DFT results

According to DFT (r2SCAN), PbIn₂O₄ (space group Pnma) has a volume of 13.6 Å³ per atom.

At the r2SCAN+rVV10 level, KTlCdSe₃ (space group Cc) shows a volume of 30.6 Å³ per atom.

According to DFT (r2SCAN), half-Heusler HfNiSn has a volume of 18.7 Å³ per atom. In experiments on it, the volume is 18.76 Å³/atom (diffraction).

At the hybrid DFT (HSE06) level, Pb3Sb4O9 (space group R3) shows a volume of 22.0 Å³ per atom.

According to DFT (r2SCAN), Sc₉Re₁₂Ru₈N₆ (space group P312) has a volume of 13.9 Å³ per atom.

According to r2SCAN+D4, PtTe5 (space group P-3m1) has a volume of 29.0 Å³ per atom.

According to DFT (r2SCAN), Zn₄Ga₂As₃I₅ (space group Pmm2) has a volume of 29.5 Å³ per atom.

According to DFT (r2SCAN), rutile RuO₂ has a volume of 10.5 Å³ per atom. In experiments on it, the volume is 10.46 Å³/atom (diffraction).